{"formula": "Sr2ZnScO5", "sg": "Cmc21", "xc": "DFT-r2SCAN", "remark": "without LO-TO splitting", "highest-frequency Γ mode without LO–TO splitting [cm-1]": 533}
{"formula": "delafossite CuFeO₂", "sg": "R3̄m, rhombohedral", "xc": "r²SCAN+U", "remark": "without LO-TO splitting", "highest-frequency Γ mode without LO–TO splitting [cm-1]": 687, "lab value": "highest zone-centre phonon = 692 cm⁻¹ (delafossite 3R rhombohedral, single crystal, 300 K, polarized micro-Raman)"}
{"formula": "hexagonal WMoTe₂Se₂", "sg": "P6̄m2, hexagonal", "xc": "r²SCAN+rVV10", "remark": "without LO-TO splitting", "highest-frequency Γ mode without LO–TO splitting [cm-1]": 297}
{"formula": "rhombohedral CaLa₂GeO₆", "sg": "R3̄, rhombohedral", "xc": "DFT-r2SCAN", "remark": "without LO-TO splitting", "highest-frequency Γ mode without LO–TO splitting [cm-1]": 689}
{"formula": "rutile MnF₂", "xc": "r²SCAN+U", "remark": "without LO-TO splitting", "highest-frequency Γ mode without LO–TO splitting [cm-1]": 475, "lab value": "highest zone-centre phonon = 476 cm⁻¹ (polarized Raman scattering at room temperature)"}
{"formula": "orthorhombic Ba₄InTaO₈", "sg": "Cmmm, orthorhombic", "xc": "DFT-r2SCAN", "remark": "without LO-TO splitting", "highest-frequency Γ mode without LO–TO splitting [cm-1]": 790}
{"formula": "monoclinic TbAg(C₂O₄)(SO₄)·H₂O", "sg": "C2/m, monoclinic", "xc": "r²SCAN+rVV10", "remark": "has imaginary modes; without LO-TO splitting", "highest-frequency Γ mode without LO–TO splitting [cm-1]": 3738}
{"formula": "monoclinic Sm₂CoMnO₆", "sg": "P2₁/c, monoclinic", "xc": "r²SCAN+U", "remark": "without LO-TO splitting", "highest-frequency Γ mode without LO–TO splitting [cm-1]": 625}
{"formula": "Bi2S3", "sg": "R-3c", "xc": "r²SCAN+rVV10", "remark": "without LO-TO splitting", "highest-frequency Γ mode without LO–TO splitting [cm-1]": 294}
{"formula": "orthorhombic BaBiO₂Cl", "sg": "Cmcm, orthorhombic", "xc": "DFT-r2SCAN", "remark": "without LO-TO splitting", "highest-frequency Γ mode without LO–TO splitting [cm-1]": 563}
{"formula": "trigonal Sc₂SeO₆", "sg": "P321, trigonal", "xc": "DFT-r2SCAN", "remark": "without LO-TO splitting", "highest-frequency Γ mode without LO–TO splitting [cm-1]": 792}
{"formula": "trigonal Sr₂TeI₂", "sg": "P3̄m1, trigonal", "xc": "r²SCAN+rVV10", "remark": "without LO-TO splitting", "highest-frequency Γ mode without LO–TO splitting [cm-1]": 154}